1. C2H6Hg2O6Te2 (space group C2/c), under 6 GPa: rVV10 hole mass (harmonic mean over directions) 1.049 m_e
2. CaIr2Sn7 (space group I4/mmm): r2SCAN+rVV10 formation energy -0.3 eV/atom
3. Sn3InN (space group Pm-3m): PBEsol formation energy 0.3 eV/atom
4. C14H10N2 (space group P21/c): HSE06+D3(BJ) calculated band gap 3.3 eV
5. SrAu3Ga (space group I4mm): PBEsol volume 22 Å³/atom
6. NbV4Ir (space group F-43m), cell parameters taken from NbV4Co: r²SCAN mean distance to the nearest neighbour 2.601 Å, mean distance from the Ir site to its 16 nearest neighbours 2.919 Å
7. Cs2GeF6 (space group Fm-3m): PBEsol formation energy -2.8 eV/atom
8. Ti5Co4Al (space group P4/mmm): PBEsol+SOC (remark: doubtful) net magnetic moment 0.2 μB/atom
9. ZrRuSi (space group Pnma), +1.2% [001] uniaxial strain: HSE06 density of states within about 0.4 eV of the Fermi level 0.249 states/eV per atom
10. Ga2BN3 (space group Imm2): MACE-MPA-0 (machine-learned potential) volume 9 Å³/atom
11. Ta3MnFe2 (space group P4/mmm): LDA (VWN) (remark: doubtful) net magnetic moment 0.3 μB/atom
12. C30H12O4 (space group P-1), under 4 GPa: HSE06+D3 volume 8 Å³/atom; vs measured: C30H12O4 (P-1) at ambient pressure: volume = 9.64 Å³/atom (100 K, diffraction)
13. CrCo2Te4 (space group C2/m), cell parameters taken from CrRh2Te4: r²SCAN density of states within about 0.2 eV of the Fermi level 0.398 states/eV per atom, spin polarisation near the Fermi level 61.62 %, largest spin moment on one atom 3.110 μB
14. KTcCl6 (space group R-3m), sheared by +2.25% between the [1-100] and [11-20] axes: GAM density of states within about 0.2 eV of the Fermi level 1.409 states/eV per atom
15. C6H4BrN3 (space group Fdd2): HSE06+D3(BJ) formation energy 0.1 eV/atom
16. C14 PuOs2: PBEsol net magnetic moment 1.4 μB/atom
17. ordered ZnS0.6Se0.4 (space group R3m), -0.75% [0001] uniaxial strain: PBEsol hole mass (harmonic mean over directions) 0.354 m_e, energy relative to the unstrained cell 0.468 meV/atom, uniaxial stress, positive in tension -0.852 GPa
18. ordered HgSe0.5Te0.5 (space group Pmmn): PBEsol reflectance at 589 nm 54.84 %, refractive index at 589 nm 4.697, extinction coefficient at 589 nm 3.025, refractive index at 193 nm 1.023, extinction coefficient at 193 nm 1.507
19. chloranil (C6Cl4O2), under 4.5 GPa: LDA hole mass (harmonic mean over directions) 1.459 m_e
20. Mn2Pd3Ag4Au2 (space group C2/m), AFM, alternating (001) planes: SCAN+rVV10 density of states within about 0.4 eV of the Fermi level 0.354 states/eV per atom, largest spin moment on one atom 4.247 μB
21. Be2Hg3Se2Te3 (space group R3m): PET-OMat-S (machine-learned potential) lowest optical phonon at the zone centre (negative if imaginary) 18.59 cm⁻¹
22. CaGe4O4 (space group I41/amd): HSE06 density 3.117 g/cm³
23. SnSi8C (space group R3m): PET-OMat-S (machine-learned potential) formation energy 0.3 eV/atom
24. wurtzite InN (space group P63mc), +2.25% biaxial strain in the (0001) plane: PBEsol lowest optical phonon at the zone centre (negative if imaginary) 88.21 cm⁻¹